cubic CuY [Pm-3m, no. 221] / DFT-PBE / formation enthalpy -0.26 eV per atom [lab value: formation enthalpy = -39 kJ/mol]
tetragonal AlGa2N3 [I-4m2, no. 119] / PET-OMAD-S (machine-learned potential) / formation enthalpy -0.90 eV per atom
trigonal WVTa2C2 [P3m1, no. 156] / DFT-PBEsol / formation enthalpy -0.49 eV per atom
TaHfC2 [P4/mmm] / DFT (LDA) / formation enthalpy -0.87 eV per atom
tetragonal TlNi2S2 [I4/mmm, no. 139] / DFT-PBEsol / formation enthalpy -0.38 eV per atom
trigonal Zn2CaP2 [P-3m1, no. 164] / PET-OMat-S (machine-learned potential) / formation enthalpy -0.71 eV per atom
rhombohedral SnAuAg [R3m, no. 160] / r²SCAN+SOC (remark: doubtful: it includes the strain energy of another functional's geometry) / formation enthalpy 0.09 eV per atom
rhombohedral InBNAs [R3m, no. 160] / DFT (LDA) / formation enthalpy -0.21 eV per atom
rhombohedral Al4PAs3 [R3m, no. 160] / PET-OMat-S (machine-learned potential) / formation enthalpy -0.51 eV per atom
Ti2RuAl [P4/mmm] / DFT (LDA) / formation enthalpy -0.50 eV per atom
AlB2-type ZrB2 / DFT-PBE / formation enthalpy -1.02 eV per atom [lab value: formation enthalpy = -76.7 kcal/mol (298 K)]
tetragonal LuYP2O8 [I-4m2, no. 119] / DFT-PBEsol / formation enthalpy -3.13 eV per atom
tetragonal InTi2 [I4/mmm, no. 139] / DFT-PBEsol / formation enthalpy -0.18 eV per atom
cubic PbZnY [F-43m, no. 216] / DFT (LDA) / formation enthalpy -0.34 eV per atom
Zn2AuGe [F-43m] / DFT-r2SCAN / formation enthalpy 0.22 eV per atom
Ti2CuGa [P4/mmm] / DFT-PBEsol / formation enthalpy -0.32 eV per atom
hexagonal W2BSi [P-6m2, no. 187] / DFT-PBE / formation enthalpy -0.04 eV per atom
tetragonal B2NP [P-4m2, no. 115] / DFT-r2SCAN / formation enthalpy -0.36 eV per atom
orthorhombic In3P2Sb [Imm2, no. 44] / PET-OMat-S (machine-learned potential) / formation enthalpy -0.16 eV per atom
hexagonal BaLiAs [P-6m2, no. 187] / MS2 / formation enthalpy -1.02 eV per atom
rhombohedral RbCsO6Br2 [R3m, no. 160] / WC / formation enthalpy -0.86 eV per atom
antiperovskite InSc3N / DFT-r2SCAN / formation enthalpy -1.29 eV per atom
hexagonal HfZr2C [P63/mmc, no. 194] / DFT-PBEsol / formation enthalpy -0.47 eV per atom
monoclinic NbTaP2 [Pc, no. 7] / DFT-PBE / formation enthalpy -1.01 eV per atom
Heusler InCu2Ti [Fm-3m, no. 225] / DFT (LDA) / formation enthalpy -0.17 eV per atom
monoclinic BiMg3Sb [C2/m, no. 12] / LAK (remark: doubtful: it includes the strain energy of another functional's geometry) / formation enthalpy -0.20 eV per atom
CaMg2 [P6/mmm] / DFT-PBEsol / formation enthalpy -0.05 eV per atom [lab value: CaMg2 (P63/mmc): formation enthalpy = -38.911 kJ/mol (298 K)]
TaNbC [P3m1], 1 + 1 superlattice / DFT-PBEsol / formation enthalpy -0.61 eV per atom
cubic NbTi3C4 [Pm-3m, no. 221] / DFT-r2SCAN (remark: doubtful: it includes the strain energy of another functional's geometry) / formation enthalpy -0.98 eV per atom
KO3Cl phase II / DFT-r2SCAN / formation enthalpy -0.83 eV per atom [lab value: KO3Cl (P21/m): formation enthalpy = -391 kJ/mol (298 K)]
ScInGaN3 [P3m1] / SevenNet-0 (machine-learned potential) / formation enthalpy -0.55 eV per atom
C40 CrSi2 / DFT (LDA) / formation enthalpy -0.45 eV per atom [lab value: formation enthalpy = -77.4 kJ/mol (298.15 K)]